DFT results

rhombohedral BaSr2In3Sn3H3 (space group R3); DFT-r2SCAN; electron effective mass m*: 0.26 mₑ
tetragonal ordered Ga0.25Al0.75As (space group P-4m2); DFT-r2SCAN; ρ: 4.090 g cm⁻³; mean distance to the closest neighbouring atom: 2.457 Å; unit-cell parameter a: 4.016 Å; length of lattice vector c: 11.33 Å; As-site bond length averaged over the 4 nearest neighbours: 2.458 Å
rhombohedral YCd2SbO6 (space group R3); DFT-PBEsol; static dielectric constant κ: 16.6
CaF2-type cobalt disilicide, -3% strain applied along the [111] axis; DFT (LDA); density of states N(E) averaged over approximately EF ± 0.2 eV: 0.334 states/eV per atom; average electron speed at the Fermi level: 7.473 10⁵ m/s; total energy per atom referenced to zero strain: 9.915 meV atom⁻¹; uniaxial stress (tension positive): -8.412 GPa
orthorhombic TaVIr2O8 (space group Immm); PET-OMat-S (machine-learned potential); min. optical phonon freq. at Γ (imag. as negative): 107.8 cm^-1
tetragonal ordered Ti0.25Zr0.75 (space group P4/mmm), at the lattice parameters of TiTa3; N12-SX; theoretical band gap Eg: 0.00 eV [experiment: unstrained Ti0.25Zr0.75 (alloy, α (hcp), P63/mmc): band gap 0 eV (a metal, no gap)]
rhombohedral ordered GaP0.6Sb0.4 (space group R3m); PET-OMat-S (machine-learned potential); volume per atom: 24.3 Å3/atom
RuSe2 (space group Pa-3); DFT-HSE06; theoretical band gap Eg: 1.29 eV [experiment: band gap 0.9 eV]
TaNb6Pd (space group Pm-3); DFT-PBEsol; min. optical phonon freq. at Γ (imag. as negative): 102.5 cm^-1
orthorhombic TiV2Sb (space group Ama2), at the lattice parameters of TiNb2Sb; DFT-PBEsol; density of states N(E) averaged over approximately EF ± 0.2 eV: 1.543 states/eV per atom
Ca3SnF2 (space group Cmcm), +1.6% biaxial strain in the (001) plane; TASK; theoretical band gap Eg: 1.91 eV
tetragonal NiCo2Ga3 (space group P4/mmm); DFT-PBEsol; formation energy: -0.35 eV per atom
tetragonal Pd2Ni4ZnCd5 (space group I4/mmm), P = 6 GPa; DFT-PBEsol; density of states N(E) averaged over approximately EF ± 0.4 eV: 0.393 states/eV per atom
monoclinic Mg2Ge2P3N (space group C2); DFT-r2SCAN; compression modulus: 85 GPa
orthorhombic TiTaCo2Si2 (space group Amm2), -2.4% biaxial strain parallel to (010); DFT-r2SCAN; maximum distance from Co to its first-shell neighbors: 2.891 Å; out-of-plane strain ε⊥ for the (010) orientation: 3.861 %
monoclinic WMo2S4Te2 (space group Cm), -1% strain applied along the [010] axis; rVV10; theoretical smallest valence-to-conduction band gap at the same k-point: 1.213 eV
monoclinic KTlLi3I5 (space group Cm); revPBE0; theoretical band gap Eg: 5.23 eV
cubic LiZrCu4 (space group F-43m); r²SCAN+rVV10; volume per atom: 13.6 Å3/atom
rhombohedral BaSrPtGa (space group R3m); DFT-PBEsol; formation energy: -0.65 eV per atom
LaPtAl4Ge2 (space group R-3m); SevenNet-l3i5 (machine-learned potential) (remark: without LO-TO splitting); highest phonon wavenumber at q = 0 (without LO–TO splitting): 266 cm^-1
rhombohedral Mg2Sn3S3Se2 (space group R-3m); BLYP; formation energy: -0.87 eV per atom
MgLiCuSnS4 (space group I-4), +3% biaxial strain in the (001) plane, other dimensions held; DFT-r2SCAN (remark: without LO-TO splitting); highest phonon wavenumber at q = 0 (without LO–TO splitting): 328 cm^-1
CsRbKAt3 (space group C2/m); DFT-HSE06; volume per atom: 55.9 Å3/atom
monoclinic Cd2HgSeTe2 (space group Cm), [001], [010] shear strain component = +3.38%; DFT-HSE06; theoretical band gap Eg: 0.81 eV
Nb5Fe (space group P4/mmm); DFT-PBEsol; polycrystalline transverse sound velocity: 2.163 km/s; θD from elastic constants: 287.5 K
hexagonal SrZnGa (space group P63/mmc); DFT-r2SCAN; formation energy: -0.41 eV per atom
orthorhombic ordered ScAs0.25Sb0.75 (space group Cmmm); DFT-PBEsol; min. optical phonon freq. at Γ (imag. as negative): 75.44 cm^-1
trigonal ordered ZnS0.5Se0.5 (space group P3m1); mBJ; theoretical smallest valence-to-conduction band gap at the same k-point: 3.040 eV
orthorhombic Mg2Cd3S4Se (space group Imm2), ε_biax = +1.5% in the (001) plane, all other strains zero; DFT-r2SCAN; theoretical band gap Eg: 2.07 eV
cubic MoCo3 (space group Pm-3m); OFR2; formation energy: 0.00 eV per atom [experiment: MoCo3 (P63/mmc): formation enthalpy -21.2 kJ/mol (298 K, solid-electrolyte emf data)]
cubic HfNiBi (space group F-43m), +3% biaxial strain parallel to (110); DFT-r2SCAN; volume per atom: 20.6 Å3/atom
Ti3N4 (space group R-3m); PET-OMAD-S (machine-learned potential); elastic stiffness coefficient c44: 100.2 GPa; ν (Hill average): 0.342; longitudinal wave velocity of the polycrystalline aggregate: 8.276 km/s; polycrystalline transverse sound velocity: 4.055 km/s; θD from elastic constants: 635.4 K